* tetragonal LiFe2ZnAs2 (P4mm), -1% strain applied along the [001] axis: MACE-MPA-0 (machine-learned potential) (remark: without LO-TO splitting) ω_max(Γ) 400 cm^-1
* WVS4, 2D slab, -1.5% equibiaxial in-plane strain: WC DOS near EF (about ±0.2 eV) 0.528 states/eV per atom
* monoclinic Zn2PbSn (Pm): MACE-MPA-0 (machine-learned potential) (remark: doubtful) ΔEf 0.09 eV/atom
* ZrGa3 (I4/mmm): PBE ΔEf -0.48 eV/atom
* rhombohedral ordered NaCl0.8Br0.2 (R-3m): PBEsol0 theoretical Eg 6.14 eV
* WSe3 (Pm-3m): PBEsol density 5.983 g/cm3, average nearest-neighbor distance 2.444 Å, lattice parameter along the a axis 4.888 Å, mean bond length between the Se site and its 2 nearest neighbours 2.444 Å
* orthorhombic ordered Mg0.5Cd0.5Se0.25Te0.75 (Fmm2), +2.4% biaxial strain parallel to (001): PBEsol (remark: doubtful) mean clamped-ion dielectric constant 6.863, mean long-wavelength refractive index 2.620
* orthorhombic ordered SrHf0.5Ti0.5O3 (Amm2), +3% biaxial strain parallel to (001): LDA (remark: doubtful: the differences between the cells may be largely numerical noise or rounding) effective mass of electrons 2.42 m_e
* orthorhombic K2SnTe3 (Cmce), -1.5% biaxial strain parallel to (010): PBE+D3 strain energy 1.885 meV atom⁻¹, ⟨σ∥⟩ (tension positive) -0.569 GPa
* alpha-GeTe: HSE06 theoretical Eg 0.72 eV [measured: band gap 0.6 eV (distorted rock salt)]
* orthorhombic Ta2S5 (Pmmn): PBE (remark: doubtful: it relaxed to a cell whose proportions differ from the given one's by over 8%) ΔEf -0.78 eV/atom
* tetragonal CdTeMoO6 (P-421m), +2% biaxial strain in (001), no Poisson relaxation: PBE+D3(BJ) (remark: without LO-TO splitting) ω_max(Γ) 941 cm^-1
* orthorhombic ordered Ta0.5Nb0.5Ge2 (F222): r²SCAN density 9.612 g/cm3, average nearest-neighbor distance 2.617 Å, lattice parameter along the a axis 4.979 Å, b lattice parameter 8.825 Å, c-axis lattice parameter 8.875 Å, mean bond length between the Ta site and its 10 nearest neighbours 2.817 Å
* trigonal Al3As2Sb (P3m1), +1% biaxial strain in (0001), no Poisson relaxation: SevenNet-0+D3(BJ) (machine-learned potential) strain energy 2.173 meV atom⁻¹, ⟨σ∥⟩ (tension positive) 1.369 GPa
* trigonal ordered Mg2Sn0.5Si0.5O4 (P3m1): revTPSS theoretical Eg 2.96 eV
* tetragonal ordered Sn1.5Ge0.5C (I-4m2): PET-OMat-S (machine-learned potential) incompressibility 77 GPa
* rhombohedral ordered Sn0.6Ge0.4 (R-3m): MACE-MPA-0 (machine-learned potential) (remark: doubtful: it includes the strain energy of another functional's geometry) ΔEf 0.20 eV/atom
* zinc-blende GaAs: PBEsol atomic volume 23.0 Å3/atom [measured: volume 22.59 Å³/atom (diffraction)]
* GaBP2 (P3m1), +1% uniaxial strain along [0001]: PBE lattice parameter along the a axis 3.520 Å, c-axis lattice parameter 6.017 Å, density 3.664 g/cm3, average nearest-neighbor distance 2.097 Å, minimum distance from P to its nearest neighbors 1.995 Å, longest P bond length in the first coordination shell 2.382 Å
* Ta2W2S5Se3 (Cm): PBE+D3(BJ) DOS near EF (about ±0.4 eV) 0.407 states/eV per atom
* hcp Mg: PBEsol DOS near EF (about ±0.2 eV) 0.388 states/eV per atom, average Fermi velocity 10.03 10⁵ m/s, melting temperature Tm 935.5 K [measured: melting point 650 °C (>99% pure)]
* Sc8InGaN10 (P-1): MACE-MPA-0 (machine-learned potential) polycrystalline shear modulus in the Voigt-Reuss-Hill approximation 129.9 GPa, VRH-averaged elastic modulus E 317.1 GPa, Poisson's ratio (Hill) 0.221, aggregate compressional wave velocity VP 8.543 km/s, vt (polycrystal) 5.113 km/s, θD^el 747.7 K
* orthorhombic Cu6GaPb (Pmm2), -3% strain applied along the [100] axis: PBEsol atomic volume 13.6 Å3/atom
* LaYTa2O8 (C2): PBEsol ΔEf -3.30 eV/atom